Computed values

CdS (space group R3m) by LDA → average volume per atom 24.4 A^3/atom [observed: CdS (F-43m): volume 24.81 Å³/atom (diffraction)]
Co2MnNiB2 (space group Fmm2) by r2SCAN → average volume per atom 9.0 A^3/atom
CdSnGeO5 (space group C2/c) by HISS → average volume per atom 12.7 A^3/atom
CoPt8 (space group I4/mmm) by HSE06 (remark: doubtful) → average volume per atom 14.9 A^3/atom
Pb2Sn4TeSe5 (space group C2) by PBEsol (remark: doubtful: it relaxed to a cell whose proportions differ from the given one's by over 8%) → average volume per atom 27.7 A^3/atom
Ca-Pt-Li compound CaPtLi2 (space group P4/mmm) by r²SCAN+SOC → average volume per atom 19.4 A^3/atom
Ba-Cu-Au compound Ba2CuAu (space group P6_3/mmc), +0.75% [1-100] uniaxial strain by PBEsol → average volume per atom 36.1 A^3/atom
Cd3SbBr2Cl (space group Pm) by r2SCAN → average volume per atom 37.6 A^3/atom
strontium scandium hafnium oxide (SrSc2HfO6) (space group R3) by MACE-MPA-0 (machine-learned potential) → average volume per atom 13.2 A^3/atom
yttrium indium sulfide (YInS3) (space group R3c) by BEEF-vdW → average volume per atom 24.6 A^3/atom
SiP (space group I4mm) by HSE06 → average volume per atom 15.8 A^3/atom [observed: SiP (Cmc21): volume 20.64 Å³/atom (293 K, diffraction)]
Al4S4TeSe (space group Imm2) by r²SCAN+D4 → average volume per atom 24.7 A^3/atom
Hf-Zr-Mo-Co compound HfZrMoCo (space group P4mm) by PBEsol → average volume per atom 16.6 A^3/atom
InMnP (space group P4/nmm) by LDA → average volume per atom 15.0 A^3/atom
Mg-Sc-Hf compound MgScHf (space group I4mm) by HSEsol → average volume per atom 22.6 A^3/atom
Sc-Mg-In compound Sc3MgIn2 (space group P4/mmm) by PET-OMat-S (machine-learned potential) → average volume per atom 22.7 A^3/atom
MgIr2Sn2 (space group P-3m1) by r²SCAN+D3(BJ)-ATM → average volume per atom 18.6 A^3/atom
BaSr2CaTe4 (space group P2/m), +0.5% biaxial strain in the (100) plane by r2SCAN → average volume per atom 38.3 A^3/atom
hexagonal CdSe by PBEsol+D3 → average volume per atom 27.1 A^3/atom [observed: volume 28.05 Å³/atom (diffraction)]
matlockite-type GdOCl by r2SCAN → average volume per atom 18.0 A^3/atom
Na2TeF6 (space group P-31m) by r2SCAN → average volume per atom 14.4 A^3/atom
niobium molybdenum sulfide (Nb3MoS8) (space group R3m), (0001) in-plane biaxial strain of -3% by r²SCAN+D3(BJ) → average volume per atom 18.0 A^3/atom
C3Si7 (space group Imm2) by LDA → average volume per atom 13.8 A^3/atom
Cs5AuO2Te (space group P4/mmm) by SevenNet-l3i5 (machine-learned potential) → average volume per atom 40.5 A^3/atom
Cs3AuI2 (space group I4/mmm) by HSE06 → average volume per atom 57.5 A^3/atom
niobium arsenide (NbAs2) (space group C2/m), (001) in-plane biaxial strain of +1% by PET-OMat-S+D3(BJ) (machine-learned potential) → average volume per atom 18.0 A^3/atom [observed: unstrained NbAs2 (C2/m): volume 18.01 Å³/atom (295 K, diffraction)]
Ca-Ni compound Ca4Ni (space group Pm-3m) by MS2 → average volume per atom 34.8 A^3/atom
iridium boride (IrB) (space group Pnma) by BEEF-vdW (remark: doubtful) → average volume per atom 11.5 A^3/atom
vanadium chromium oxide (VCrO2) (space group R-3m) by AM05 (remark: not the ground state) → average volume per atom 10.2 A^3/atom
Li2ZnSiS2Se2 (space group C2) by vdW-DF3-opt2 → average volume per atom 20.6 A^3/atom
TiGeO4 (space group Pmc2_1) by r2SCAN → average volume per atom 12.6 A^3/atom
Ga3B4P7 (space group I-4m2) by HSE06 → average volume per atom 15.0 A^3/atom